We ran PBEsol on Na₂CsScF₆ [No. 87] and found that its computed Eg (direct) is 5.253 eV.
We ran PBE0 on GaAlPSb [No. 119] (remark: doubtful: it includes the strain energy of another functional's geometry) and found that its relative energy E_rel (reference: Pmm2 ordering) is -0.021 meV per atom.
We ran Vashishta (force field) on zinc-blende InP (-2% biaxial strain in the (001) plane) and found that its total energy per atom referenced to zero strain is 6.226 meV per atom and its avg. in-plane stress (+ = tension) is -1.997 GPa.
We ran MACE-MPA-0 (machine-learned potential) on Rb6O2ClI [P4/mmm] and found that its minimum optical phonon frequency ω_min at the Γ point (imaginary modes negative) is 30.47 cm-1.
When K₂SnGeCl₆ [No. 6] is calculated with AM05 (remark: doubtful), the electron effective mass m* is 2.22 m_0.
When 2H-CuGaO₂ is calculated with MACE-MPA-0 (machine-learned potential), the G_VRH is 50.71 GPa, the Hill-averaged Young's modulus is 134.7 GPa, the single-crystal elastic constant C11 is 190.6 GPa, the single-crystal elastic constant C12 is 69.21 GPa, the single-crystal elastic constant C13 is 82.60 GPa and the single-crystal elastic constant C33 is 394.7 GPa.
When LiVCl₄ [No. 109] is calculated with PBEsol, the computed bandgap energy is 0.00 eV.
We ran vdW-DF-cx on InGaO₃ [No. 155] (remark: doubtful) and found that its harmonic average of the effective mass of holes over crystal directions is 2.586 m_0.
When CsBr [Pm-3m] (on the lattice of CsI) is calculated with PBE0@PBE, the computed bandgap energy is 5.54 eV. In the lab, unstrained CsBr (CsCl type, Pm-3m) shows a band gap of 7.3 eV (mostly low-temperature values).
When LuNaSSe [No. 109] (+1.5% uniaxial strain along [110], other dimensions held) is calculated with PET-MAD-S 1.6 (machine-learned potential), the total energy per atom referenced to zero strain is 1.845 meV per atom and the uniaxial stress (tension positive) is 1.714 GPa.
When Li₂ScTaRh₄ [No. 166] is calculated with PBE, the E_form is -0.59 eV atom⁻¹.
We ran LDA on a sheet of GeSSe (on the lattice of HfSSe) and found that its average nearest-neighbour interatomic distance is 2.469 angstrom, its distance between the outermost atomic planes is 2.938 angstrom and its Ge-site bond length averaged over the 6 nearest neighbours is 2.514 angstrom.
We ran PBE+U on VB₂O₄F [No. 145] and found that its largest atomic spin magnetic moment is 1.950 μ_B.
When TiO₂ [No. 137] is calculated with PBEsol, the atomic volume is 9.7 Å³/atom. In the lab, TiO2 (P42/mnm) shows a volume of 10.41 Å³/atom (diffraction).
When Y₆AlGaN₈ [No. 12] is calculated with SevenNet-l3i5 (machine-learned potential), the E_form is -1.34 eV atom⁻¹.
When In₂Ga₃SbAs₄ [No. 160] is calculated with SevenNet-l3i5+D3(BJ) (machine-learned potential), the atomic volume is 26.3 Å³/atom.